First-principles data

La2MgMnO6 in R-3 / r2SCAN / largest atom-resolved magnetic moment: 2.47 μB / saturation magnetic polarisation Js: 0.00 T / energy gain of the FM state over the most stable alternative spin configuration: -6 meV per magnetic atom
Mo2Ni3P in P63/mmc / r2SCAN (remark: the magnetic order is undecided) / largest atom-resolved magnetic moment: 0.39 μB / saturation magnetic polarisation Js: 0.21 T / magnitude of the spin polarisation of the Fermi-level density of states: 34 % / energy gain of the FM state over the most stable alternative spin configuration: 1 meV per magnetic atom
CaFeGe2O6 in C2/c, monoclinic / r2SCAN+U / largest atom-resolved magnetic moment: 3.48 μB / saturation magnetic polarisation Js: 0.00 T / energy gain of the FM state over the most stable alternative spin configuration: -3 meV per magnetic atom; vs experimental value: ordered moment = 4.4 μB (for Fe, 4 K, neutron powder diffraction)
ZrV3O9 in Cc, monoclinic / r2SCAN+U (remark: the magnetic order is undecided) / largest atom-resolved magnetic moment: 0.58 μB / saturation magnetic polarisation Js: 0.05 T / energy gain of the FM state over the most stable alternative spin configuration: 0.0 meV per magnetic atom